DFT results

| Formula | Symmetry | Method | Remark | Volume [Å³ per atom] | lab value |
|---|---|---|---|---|---|
| TiGeO4 | Cmmm | PBE | - | 10.2 | - |
| BiI3-type FeCl3 | - | optB88-vdW | not the ground state | 23.1 | volume 23.04 Å³/atom (diffraction) |
| Nb3Te4 | P63/m | PBEsol | - | 25.3 | volume 25.69 Å³/atom (diffraction) |
| ScSbSe2Te | R3m | PET-OMAD-S+D3(BJ) (machine-learned potential) | - | 24.6 | - |